Simulation summary

Crystal; Space group; System; Theory; Remark; Result; experiment
AlGaIn₂O₆; Cm, no. 8; uniaxially strained by -3% along [010]; DFT (PBEsol); -; "unit cell dimension a 12.29 Å; b-axis lattice constant 3.033 Å; c lattice constant 6.417 Å; density ρ 6.107 g/cc; mean nearest-neighbor separation 1.924 Å; minimum first-shell distance around In 1.992 Å"; -
NiVP; F-43m, no. 216; [001]–[110] shear strain: +2.4%; SevenNet-l3i5 (machine-learned potential); -; "strain energy -0.271 meV/atom; tangential stress -0.275 GPa"; -
Sc₂CN; P4/mmm, no. 123; -; DFT (PBE); -; volume 12.2 Å^3/atom; -
MoW₃Se₆Te₂; Pmm2, no. 25; +2% strain along the [001] axis, no transverse cell relaxation; DFT (PBEsol); doubtful; hole effective mass mh* harmonically averaged over directions 0.975 m0; -
TiFeLa₂O₆; Fm-3m, no. 225; -; DFT (PBE); -; "density of states N(E) averaged over approximately EF ± 0.2 eV 0.622 states/eV per atom; spin polarization near the Fermi level -26.57 %; largest atomic spin magnetic moment 2.124 Bohr magnetons"; -
B1 NaF; -; [001]–[110] shear strain: +3%; GW (G0W0@PBE); -; calculated lowest direct bandgap 10.24 eV; unstrained NaF (Fm-3m): band gap 11.5 eV
HfZrO4; P4/mmm; -; DFT (PBE); -; calculated band-gap energy 3.42 eV; -
rutile (TiO₂); -; +2.25% (001) biaxial strain; Buckingham (force field); -; volume 10.4 Å^3/atom; unstrained TiO2 (P42/mnm): volume 10.40 Å³/atom (diffraction)
Pb2AsTaO6; Amm2; -; HSE06@PBE; -; calculated band-gap energy 1.45 eV; -
Al₅Ga₂As₇; C2, no. 5; ordered, space group C2, 48% unlike pairs; MACE-MPA-0+D3(BJ) (machine-learned potential); -; softest optical mode frequency at q = 0 (negative if unstable) 81.67 cm-1; -
PbAgLi₂; F-43m, no. 216; -; r2SCAN meta-GGA; -; "density of states N(E) averaged over approximately EF ± 0.2 eV 0.262 states/eV per atom; average band velocity magnitude at EF 10.40 10⁵ m/s; GH 19.63 GPa; Hill-averaged Young's modulus 51.49 GPa; C11 54.20 GPa; C12 41.16 GPa"; -
MgSr₃Si₈; R32, no. 155; -; SevenNet-0 (machine-learned potential); doubtful: it relaxed to a cell whose proportions differ from the given one's by over 8%; ΔEf -0.24 eV per atom; -